* Co4PdS8 (C2/m): r2SCAN permittivity at 633 nm (ε1) 6.1, permittivity at 633 nm (ε2) 15
* hexagonal tantalum iron germanide Ta<sub>2</sub>Fe<sub>3</sub>Ge (P6<sub>3</sub>/mmc): r2SCAN magnetic moment 0.00 μB/atom
* monoclinic Na<sub>3</sub>Pu<sub>2</sub>SbTe<sub>6</sub> (C2/m): r²SCAN+rVV10 volume 32.1 Å³/atom
* K2VTe3 (P-1): HSE06 calculated least direct gap 1.40 eV, calculated band gap with spin-orbit coupling 1.38 eV
* K3O7Si2Tb (#193): r2SCAN volume 15.6 Å³/atom [measured: volume 15.61 Å³/atom (diffraction)]
* Rb2PbTe2 (P21/c): r²SCAN+rVV10 formation energy -0.91 eV/atom
* Al9Mn2Y (#191): r2SCAN resistivity times mean free path along worst axis 51.4 ×10⁻¹⁶ Ω m², spin polarisation of current -16 %
* hexagonal manganese gallium aluminum carbide Mn<sub>4</sub>GaAlC<sub>2</sub> (P-6m2): r2SCAN formation energy -0.19 eV/atom
* tetragonal Sc<sub>2</sub>Ti<sub>2</sub>GeSi (P4mm): r2SCAN field gradient Vzz (Ti) -0.61 ×10²¹ V/m², field gradient's asymmetry (Ti) 0.70, quadrupole coupling size (Ti) 3.65 MHz, highest NQR line (Ti) 0.742 MHz, field gradient Vzz (Ge) -0.14 ×10²¹ V/m², field gradient's asymmetry (Ge) 0.00
* orthorhombic chromium iron aluminum boride CrFeAlB<sub>2</sub> (Amm2): r2SCAN mean Bader basin volume (Cr) 10.6 Å³, mean Bader basin volume (Fe) 11.5 Å³, mean Bader basin volume (Al) 6.5 Å³, mean Bader basin volume (B) 8.7 Å³
* orthorhombic Y<sub>6</sub>Ir<sub>5</sub>Ag intermetallic (Immm): r2SCAN interband ε2 (3 eV) 8.8, interband ε2 (5 eV) 11
* monoclinic scandium copper arsenide Sc<sub>2</sub>CuAs (P2<sub>1</sub>/m): r2SCAN resistivity times mean free path along worst axis 24.8 ×10⁻¹⁶ Ω m²
* monoclinic magnesium palladium silicide Mg<sub>2</sub>Pd<sub>2</sub>Si<sub>3</sub> (C2/m): r2SCAN field gradient Vzz (Mg) -0.78 ×10²¹ V/m², field gradient's asymmetry (Mg) 0.76, quadrupole coupling size (Mg) 3.75 MHz, highest NQR line (Mg) 1.03 MHz, field gradient Vzz (Pd) 2.64 ×10²¹ V/m², field gradient's asymmetry (Pd) 0.29
* orthorhombic lanthanum ruthenium rhodium boride LaRu<sub>2</sub>RhB<sub>2</sub> (Cmmm): r2SCAN field gradient Vzz (La) 38.5 ×10²¹ V/m², field gradient's asymmetry (La) 0.20, quadrupole coupling size (La) 192 MHz, highest NQR line (La) 40.9 MHz, field gradient Vzz (Ru) 6.84 ×10²¹ V/m², field gradient's asymmetry (Ru) 0.45
* tetragonal C<sub>5</sub>H<sub>12</sub>N<sub>8</sub>O<sub>8</sub> (I-4): r²SCAN+rVV10 formation energy -0.19 eV/atom
* orthorhombic MgAg<sub>4</sub>Ga<sub>2</sub> intermetallic (Fddd): r2SCAN nearest neighbours (Ag–Ga) 2.67 Å, nearest neighbours (Mg–Ga) 2.98 Å
* orthorhombic barium calcium magnesium telluride BaCaMgTe<sub>3</sub> (Cmcm): r²SCAN+rVV10 mean Bader basin volume (Ba) 29.4 Å³, mean Bader basin volume (Ca) 14.7 Å³, mean Bader basin volume (Mg) 7.1 Å³, mean Bader basin volume (Te) 51.2 Å³
* tetragonal lithium copper titanium sulfide Li<sub>2</sub>Cu<sub>2</sub>TiS<sub>4</sub> (I-42m): r2SCAN electron mass (in the ab plane) 1.9 m_e, electron mass (along c) 9.1 m_e
* Ca2O6RuSb (#14): r2SCAN bulk over shear modulus 2.31, longitudinal sound speed 6.99 km/s, transverse sound speed 3.66 km/s, mean sound speed 4.09 km/s, Debye temperature 535 K, minimum lattice thermal conductivity 1.5 W/(m K)
* monoclinic Fe(SeO<sub>3</sub>)<sub>2</sub> (P2<sub>1</sub>/c): r²SCAN+U volume 14.8 Å³/atom
* orthorhombic Lu(CO<sub>3</sub>)(OH) (P2<sub>1</sub>2<sub>1</sub>2<sub>1</sub>): HSE06 calculated band gap 7.27 eV
* trigonal Ta<sub>3</sub>TeI<sub>4</sub>Br<sub>3</sub> (P3m1): r²SCAN+rVV10 field gradient Vzz (Br) -13.7 ×10²¹ V/m², field gradient's asymmetry (Br) 0.56, quadrupole coupling size (Br) 102 MHz, highest NQR line (Br) 53.7 MHz
* monoclinic La<sub>4</sub>CBi<sub>2</sub> (P2<sub>1</sub>/m): r²SCAN+rVV10 band centre from the Fermi level (filled shells, Bi 6s) -10.95 eV, electrons per atom (filled shells, Bi 6p) 3.7, band centre from the Fermi level (filled shells, Bi 6p) -2.48 eV
* tetragonal Ca<sub>5</sub>Rh<sub>2</sub>Au intermetallic (I4/mcm): r2SCAN states at Fermi level with spin-orbit coupling 0.57 per eV per atom